compound; symmetry; theory; remark; result; measured
Mo2Co3Cu; R-3m; AM05; doubtful: it includes the strain energy of another functional's geometry; formation energy 0.10 eV atom⁻¹; -
dizinc titanate (Zn2TiO4); P-3m1, #164; CAM-B3LYP; -; V/N 11.5 Å³ per atom; Zn2TiO4 (P4322): volume 10.81 Å³/atom (diffraction)
Ca2DyS3; P-3m1, #164; PET-OMat-S (machine-learned potential); -; V/N 22.3 Å³ per atom; -
In2Al2N3P; P3m1, #156; DFT (LDA); -; calculated electronic band gap 0.00 eV; -